Computed values

DFT (PBEsol) predicts that FePdCo2 [I4/mmm] has a magnetic moment of 1.63 μB/atom.

DFT (PBEsol) gives orthorhombic AuVOSe [#25] a magnetic moment of 0.17 μB/atom.

r2SCAN meta-GGA predicts that a freestanding sheet of TiCl3 (in the AlCl3 lattice) has a magnetic moment of 0.25 μB/atom.

r2SCAN meta-GGA predicts that FeCoNi [P3m1] has a magnetic moment of 1.75 μB/atom. Experiment gives Fe0.3333Co0.3333Ni0.3333 (alloy, Fm-3m) a saturation moment per atom of 1.7 μB (5 K, SQUID magnetometry).

DFT (PBEsol) predicts that rhombohedral Mo2RhCoAl4 [#166] (at a pressure of 12 GPa) (remark: doubtful) has a magnetic moment of 0.31 μB/atom.

DFT (PBEsol) gives a sheet of CoPS3 a magnetic moment of 0.04 μB/atom.

DFT (PBE) predicts that cubic CeB6 [#221] (uniaxially strained by +1% along [111]) has a magnetic moment of 0.11 μB/atom.

optB88-vdW gives orthorhombic VTaSe4 [#65] (uniaxially strained by +1.5% along [001]) a magnetic moment of 0.29 μB/atom.